Computed values

- ordered Ga0.75Al0.25P0.25As0.75 [R3m], 4 GPa: GFN1-xTB (tight binding) lowest optical-branch frequency at the BZ center (negative for an imaginary mode) 36.19 cm^-1
- PbOsF6 [R-3]: MACE-MPA-0 (machine-learned potential) (remark: without LO-TO splitting) top zone-centre optical mode 589 cm^-1
- NbRu2RhAl2 [P4mm]: DFT (r2SCAN) formation enthalpy -0.73 eV atom⁻¹
- CsKTl2Pb2 [P4mm]: DFT (LDA) (remark: without LO-TO splitting) top zone-centre optical mode 102 cm^-1
- Ba2IrZnO6 [Fm-3m], 3 GPa: PBEsol+SOC (remark: not the ground state) net magnetic moment μ 0.00 μB per atom
- ordered Mg0.5Cd0.5Te0.5S0.5 [Pm], +5.4% [001]/[010] shear strain: DFT (r2SCAN) (remark: without LO-TO splitting) top zone-centre optical mode 334 cm^-1
- Na3TlI4 [Cmmm]: DFT (LDA) mean atomic volume 33.0 Å^3/atom
- AlMo5 [Cmmm]: DFT-PBEsol (remark: without LO-TO splitting) top zone-centre optical mode 322 cm^-1
- VMnGa [I4mm], uniaxial strain ∥ [001]: +1.5%: hybrid DFT (HSE06) lowest optical-branch frequency at the BZ center (negative for an imaginary mode) 192.9 cm^-1
- Mg2Ge3S3Se2 [R-3m]: DFT-PBEsol (remark: without LO-TO splitting) top zone-centre optical mode 319 cm^-1
- rock-salt CaO [Fm-3m]: BLYP+D3 mean atomic volume 13.8 Å^3/atom; vs measured: volume 13.94 Å³/atom (298 K, diffraction)
- Hf2Nb3Pt [R-3m]: PET-OMAD-S (machine-learned potential) c44 56.27 GPa, polycrystalline Poisson's ratio ν (Hill average) 0.349, longitudinal sound speed in the polycrystalline material 4.299 km s⁻¹, transverse sound velocity v_t of the polycrystalline aggregate 2.071 km s⁻¹, θ_D from elastic constants 261.7 K
- ZrSnPtS6 [P3m1]: r²SCAN+D3(BJ) mean atomic volume 21.4 Å^3/atom
- ordered PbSnSe0.5STe0.5 [Pmmm]: optB86b-vdW formation enthalpy -0.50 eV atom⁻¹
- CN [Pnnm]: DFT (r2SCAN) mean atomic volume 6.1 Å^3/atom
- Sc2ZnGeO6 [R3]: DD-PBE0 calculated smallest valence-to-conduction band gap at the same k-point 5.895 eV